Computed values

| compound | space group | functional | volume [Å³/atom] | measured |
|---|---|---|---|---|
| ZnSnAsSb | Cc | DFT-PBEsol | 27.8 | - |
| CoSnO3 | R-3 | MACE-MPA-0 (machine-learned potential) | 11.9 | - |
| RuRh2Pt | P4mm, #99 | DFT-PBEsol | 13.9 | - |
| SrAuAg | Pnma, #62 | PET-OMat-S (machine-learned potential) | 25.7 | - |
| Zr2TaSe5Te | Cm | HSE06+D3(BJ) | 23.2 | - |
| Ni2SnSb | Pbcm, #57 | DFT-PBEsol | 16.7 | - |
| Li2TlAlSe4 | C2, #5 | DFT-PBEsol | 24.9 | - |
| ZrIrGa2 | Cmcm, #63 | DFT-r2SCAN | 16.6 | - |
| La4H3F9 | Cm | DFT-PBEsol | 13.2 | - |
| CeH2P2O6 | P-3m1 | rVV10 | 14.0 | volume = 14.28 Å³/atom (293 K, diffraction) |
| MgHf2Ir3 | P4/mmm | DFT-PBEsol | 16.4 | - |
| AgNO3 | P2_12_12, #18 | DFT-HSE06 | 14.0 | AgNO3 (Pbca): volume = 12.97 Å³/atom (diffraction) |